DFT results

trigonal ordered W$_{0.5}$Mo$_{0.5}$S$_{0.5}$Te$_{1.5}$ (space group P3m1, No. 156), -2% uniaxial strain along [1-100]
functional: rVV10
volume per atom: 24.0 Å³ per atom

rhombohedral InAuSeTe (space group R3m, No. 160), +1.6% uniaxial strain along [0001]
functional: MACE-MPA-0 (machine-learned potential)
strain energy E$_s$: 0.653 meV/atom
stress along the uniaxial loading direction (positive for tension): 0.393 GPa

tetragonal Sr$_2$RuFeO$_6$ (strontium ruthenium iron oxide) (space group P4/mmm, No. 123)
functional: PET-OMat-S (machine-learned potential)
volume per atom: 12.5 Å³ per atom

monoclinic Nb$_5$TaAsP$_5$ (space group Cm, No. 8), +2.25% biaxial strain in the (010) plane
functional: PBEsol
length of lattice vector a: 12.10 Å
lattice constant b: 3.268 Å
c-axis length: 10.26 Å
density ρ: 7.471 g/cm^3
mean nearest-neighbour distance: 2.541 Å
shortest Nb nearest-neighbour distance: 2.528 Å

tetragonal Y$_2$Sc$_2$InN$_5$ (yttrium scandium indium nitride) (space group I4/mmm, No. 139), +0.5% biaxial strain in the (001) plane
functional: PBE
calculated minimum direct energy gap: 0.353 eV

FeAsCl (space group Pmn21)
functional: PBE
hole effective mass (harmonic mean over directions): 1.529 mₑ

tetragonal Pt$_2$CuAl$_6$ intermetallic (space group I4/mmm, No. 139)
functional: PBE
minimum optical phonon frequency ω$_{min}$ at the Γ point (imaginary modes negative): 85.21 cm-1

In4AsSb3 (space group P-4m2), at 3 GPa
functional: PBE+D3(BJ)
minimum optical phonon frequency ω$_{min}$ at the Γ point (imaginary modes negative): 22.16 cm-1

MgCu2-type SrAl2 (space group Fd-3m)
functional: revTPSS
volume per atom: 23.2 Å³ per atom

trigonal Co$_2$RhPt intermetallic (space group P3m1, No. 156)
functional: MACE-MPA-0 (machine-learned potential)
formation energy: 0.04 eV atom⁻¹

monoclinic CoPt$_2$Cu intermetallic (space group P2/m, No. 10)
functional: MACE-MPA-0 (machine-learned potential)
formation energy: -0.04 eV atom⁻¹

orthorhombic VSi$_4$C$_4$Sn (space group Imm2, No. 44)
functional: MACE-MPA-0 (machine-learned potential)
formation energy: 0.12 eV atom⁻¹

rhombohedral Ni$_2$CoTeO$_6$ (space group R3, No. 146), +4.5% shear strain between [11-20] and [0001]
functional: MACE-MPA-0 (machine-learned potential)
strain energy E$_s$: 3.832 meV/atom
shear stress τ: 2.451 GPa

LaLuAl2O6 (space group P-3m1)
functional: r2SCAN
volume per atom: 12.4 Å³ per atom

rhombohedral ordered Mg$_{0.5}$Cd$_{0.5}$Si$_{0.5}$Ge$_{0.5}$O$_3$ (space group R3, No. 146)
functional: HSE06@PBE
calculated band gap E$_g$: 4.44 eV

matlockite-type yttrium oxychloride, +2.25% shear strain between [001] and [100]
functional: PBE
mean nearest-neighbour distance: 2.517 Å
shortest O nearest-neighbour distance: 2.249 Å
maximum first-shell O–neighbour separation r$_{max}$: 2.252 Å

monoclinic Ge$_2$O$_3$ (space group P2$_1$/c, No. 14)
functional: LAK
formation energy: -1.49 eV atom⁻¹

VO2 (space group Fm-3m)
functional: r2SCAN
total-energy difference E − E_I4/mmm: 224.4 meV/atom
Poisson's ratio (Voigt–Reuss–Hill average): 0.339
v$_L$ (polycrystal): 8.765 km s⁻¹
polycrystalline shear wave velocity: 4.322 km s⁻¹
Θ$_D$ (elastic): 702.0 K
lab value: VO2 (P21/c): Debye temperature 750 K

trigonal SrAl$_2$Ga$_2$ intermetallic (space group P$\bar{3}$m1, No. 164)
functional: RPBE
electronic density of states near the Fermi level (within about 0.2 eV): 0.400 states/eV per atom

trigonal ordered Ga$_{0.5}$Al$_{0.5}$Se$_{0.75}$S$_{0.25}$ (space group P3m1, No. 156), at 6 GPa
functional: HSE06@PBE
calculated band gap E$_g$: 1.24 eV

orthorhombic Ti$_3$VO$_8$ (titanium vanadium oxide) (space group C222, No. 21)
functional: r2SCAN
maximum spin magnetic moment on a single atom: 0.912 μ_B

tetragonal ordered W$_{0.5}$Mo$_{0.5}$Co$_3$ (space group P4/mmm, No. 123)
functional: PBE
net magnetization: 0.21 μ_B/atom

ZnMn2O4 (space group Imma), +0.5% biaxial strain in the (001) plane
functional: LDA
net magnetization: 0.29 μ_B/atom

L10 FeNi (space group P4/mmm), +1% biaxial strain in the (001) plane
functional: PBEsol
electronic density of states near the Fermi level (within about 0.2 eV): 0.636 states/eV per atom
mean magnitude of the group velocity on the Fermi surface: 4.572 10⁵ m/s
near-E$_F$ spin polarization: -41.20 %
maximum spin magnetic moment on a single atom: 2.593 μ_B
⟨σ$_∥$⟩ (tension positive): 2.803 GPa
lab value: unstrained FeNi (alloy, Fm-3m): ordered moment 2.6 μB (for Fe, neutron diffuse scattering)

rhombohedral ordered Mg$_{0.5}$Cd$_{0.5}$Te (space group R3m, No. 160), +1.5% biaxial strain in the (0001) plane
functional: HSE06
calculated minimum direct energy gap: 2.043 eV

trigonal InY$_3$Al$_2$N$_6$ (indium yttrium aluminum nitride) (space group P3m1, No. 156)
functional: BLYP
hole effective mass (harmonic mean over directions): 0.840 mₑ

K4AgAuBi2 (space group C2/m), -1% biaxial strain in the (100) plane
functional: PBEsol
hole effective mass (harmonic mean over directions): 1.194 mₑ
strain energy E$_s$: 0.600 meV/atom
⟨σ$_∥$⟩ (tension positive): -0.265 GPa

monoclinic TiW$_3$S$_2$Se$_6$ (space group Pm, No. 6)
functional: PBE+D3(BJ)
volume per atom: 19.5 Å³ per atom

AuZnAl (space group F-43m)
functional: SevenNet-l3i5 (machine-learned potential)
volume per atom: 18.9 Å³ per atom

orthorhombic MgAl$_3$ intermetallic (space group Cmmm, No. 65), +1.5% biaxial strain in the (001) plane
functional: r2SCAN
volume per atom: 17.5 Å³ per atom

hexagonal PtSb (platinum antimonide) (space group P6$_3$/mmc, No. 194), started as wurtzite
functional: LAK
formation energy: -0.32 eV atom⁻¹

Li4SrSe2Br2 (space group P4/mmm)
functional: PET-OMAD-S (machine-learned potential)
bulk elastic modulus: 25 GPa